Ca₆PAsCl₆ (space group P4/mmm, tetragonal) by DFT-PBEsol → V/N 26.2 Å3/atom
InScSe₃ (indium scandium selenide) (space group P6₃/mmc, hexagonal) by DFT (LDA) → softest optical mode frequency at q = 0 (negative if unstable) 31.45 cm-1
ErScC₄ (erbium scandium carbide) (space group Pmmm, orthorhombic) by DFT-PBEsol → ΔHf -0.05 eV per atom
GeO₂ (germanium oxide) (space group I4₁/amd, tetragonal) by DFT-PBEsol → V/N 10.5 Å3/atom; vs experiment: GeO2 (P42/mnm): volume = 9.26 Å³/atom (diffraction)
ordered Hg₀.₅Zn₀.₅S (space group P3m1, trigonal), under biaxial strain of -1% in the (101̄0) plane by PBE+D3(BJ) → total energy per atom referenced to zero strain 1.240 meV per atom, direction-averaged in-plane stress σip (positive for tension) -0.814 GPa
CaZnO₂ (calcium zinc oxide) (space group R3̄m, rhombohedral) by DFT-r2SCAN → ΔHf -2.31 eV per atom
MgSiO₃ (magnesium metasilicate) (space group R3c, rhombohedral), under biaxial strain of -1.2% in the (0001) plane by RPBE → harmonic mean of the directional hole effective masses 1.792 m0
Sn₂CGe (space group P4̄m2, tetragonal), external pressure of 1.5 GPa by DFT (LDA) → softest optical mode frequency at q = 0 (negative if unstable) 80.50 cm-1
ordered Ge₁.₅Si₁.₅N₄ (space group R3, rhombohedral), applied [0001]–[112̄0] shear of +4.5% by RPBE → computed smallest direct gap 3.208 eV
Sb₂S₃ (antimony(III) sulfide) (space group Pnma, orthorhombic), +1.5% strain along [010], no Poisson relaxation by PBE+D3(BJ) (remark: without LO-TO splitting) → highest optical phonon frequency at Γ 323 cm-1
NiO (nickel monoxide) (space group R3̄m, rhombohedral), under biaxial strain of +1.5% in the (0001) plane by DFT-PBE → V/N 9.3 Å3/atom; vs experiment: unstrained NiO (Fm-3m): volume = 9.08 Å³/atom (diffraction)
Ta₂O₅ (tantalum(V) oxide) (space group Cmmm, orthorhombic), relaxed from Cmmm by DFT-PBEsol → mean clamped-ion dielectric constant 5.507; vs experiment: Ta2O5 (phase not stated): electronic permittivity = 4.84 (refractive index squared)
ordered W₀.₅Mo₀.₅Se₂ (space group Pmma, orthorhombic), under biaxial strain of -0.5% in the (001) plane by PBE+D3(BJ) → softest optical mode frequency at q = 0 (negative if unstable) 29.08 cm-1
ordered Hf₀.₅Zr₀.₅N (space group P6̄m2, hexagonal), +1.2% axial strain in the [0001] direction by PET-MAD-S 1.6 (machine-learned potential) → total energy per atom referenced to zero strain 2.667 meV per atom, σ_uniaxial (tensile > 0) 5.834 GPa
BaPbHf₂O₆ (barium lead hafnium oxide) (space group P4/mmm, tetragonal) by DFT-PBE (remark: doubtful) → harmonic mean of the directional hole effective masses 1.562 m0
L12 SnMg₃ by PET-OMAD-S (machine-learned potential) → softest optical mode frequency at q = 0 (negative if unstable) 152.3 cm-1